First-principles data

* strontium platinum iodide Sr2PtI, thin (010)-oriented layer, thickness ≈ 9 Å, indices referred to the ordered cell: DFT (PBEsol) WF 2.51 eV
* LaPdAg2In4 in R-3m, (10-10) surface, 4.0 Å film: r2SCAN+SOC WF 3.91 eV
* intermetallic Ta2Ru(001) in I4/mmm, no. 139, d_slab = 19.3 Å: HSE06 hybrid DFT WF 4.27 eV
* intermetallic SrAu4ZnIn, thin (100)-oriented layer, ≈7-Å-thick layer: GAM WF 4.10 eV
* LaCoBN(100) in P4/nmm, no. 129, d_slab = 9.2 Å: r2SCAN meta-GGA WF 2.97 eV
* intermetallic Ti3ZnAl2(110) in P4/mmm, no. 123, d_slab = 7.9 Å: DFT-LDA WF 3.68 eV
* intermetallic ScZrZn2(110) in Fm-3m, no. 225, d_slab = 4.7 Å: r2SCAN+SOC WF 3.46 eV
* intermetallic Nb2RhAu2(110) in Immm, no. 71, d_slab = 9.3 Å: r2SCAN+SOC WF 4.84 eV
* intermetallic Ba3Sr(001) in Cmcm, no. 63, d_slab = 13.7 Å: HSE12s WF 2.42 eV
* nickel aluminum selenide Ni5AlSe2 in I4/mmm, no. 139, 2D sheet, 1 monolayer: rVV10 WF 4.89 eV
* HfInSe2 in R3m, (11-20) surface, 5.4 Å film: HSE06 hybrid DFT WF 4.16 eV
* intermetallic RhPt5(100) in Cmmm, no. 65, d_slab = 7.8 Å: DFT (PBEsol) WF 5.64 eV
* intermetallic Ru4Ni(001) in Immm, no. 71, d_slab = 13.1 Å: DFT-LDA WF 4.83 eV
* intermetallic V3Rh2(101) in I4/mmm, no. 139, d_slab = 8.6 Å: HISS WF 4.24 eV
* intermetallic W2Cr, thin (101)-oriented layer, thickness ≈ 12 Å, indexed as {310} in the underlying cubic cell: HISS WF 3.66 eV
* nickel germanide Ni3Ge in I4/mmm, no. 139, (100) facet, d_slab = 5.4 Å: DFT-LDA WF 4.89 eV
* B19 TiPd(100), d_slab = 13.6 Å: HSE06 hybrid DFT WF 4.03 eV
* intermetallic Sc4RhGa3, thin (110)-oriented layer, ≈9-Å-thick layer: N12 WF 3.54 eV
* strontium tin phosphide Sr4SnP in P4/mmm, no. 123, (101) facet, d_slab = 17.4 Å: HSE06 hybrid DFT WF 1.99 eV
* intermetallic PtAuBi2(11-20) in R-3m, no. 166, d_slab = 4.0 Å: DFT (PBEsol) WF 4.11 eV
* intermetallic CrAl4, thin (101)-oriented layer, film thickness ca. 12 Å, Miller indices {215} in the underlying tetragonal lattice, In substitution at the outermost Al positions: DFT (PBEsol) WF 4.26 eV
* intermetallic Ti2Pd2In(100) in P4/mbm, no. 127, d_slab = 7.4 Å: DFT (PBEsol) WF 4.04 eV
* niobium gallium carbide Nb3Ga2C in P4132, no. 213, (001) facet, d_slab = 5.3 Å: r2SCAN meta-GGA WF 3.72 eV
* intermetallic IrNi4(101) in I4/m, no. 87, d_slab = 9.0 Å: DFT-LDA (remark: doubtful) WF 4.90 eV
* intermetallic CoNiCu(100) in P4/nmm, no. 129, d_slab = 3.7 Å: SCAN+rVV10 WF 4.40 eV
* scandium niobium boride ScNb2B6 in P6/mmm, no. 191, (10-10) facet, d_slab = 4.6 Å: DFT (PBEsol) WF 4.79 eV
* SrLa4Te5 in I4/mmm, (100) surface, 4.5 Å film: HSEsol WF 2.67 eV
* TaSe2 in P-6m2, sheet, 2 layers: rVV10 WF 5.54 eV [experiment: TaSe2 (P63/mmc): work function = 5.5 eV (film, 4 layers, in-situ ultraviolet photoemission)]
* intermetallic PtIn2, thin (101)-oriented layer, about 11 Å thick, with aluminum in place of the outermost indium: DFT (PBEsol) WF 4.49 eV
* intermetallic Ba2Zn(110) in I4/mmm, no. 139, d_slab = 8.6 Å: r2SCAN+SOC WF 2.49 eV
* AuAsTe(100) in C2/m, no. 12, d_slab = 11.5 Å: vdW-DF3-opt1 (remark: doubtful) WF 4.59 eV
* intermetallic FeRhPdZn(110) in F-43m, no. 216, d_slab = 6.3 Å: r2SCAN+rVV10 WF 4.74 eV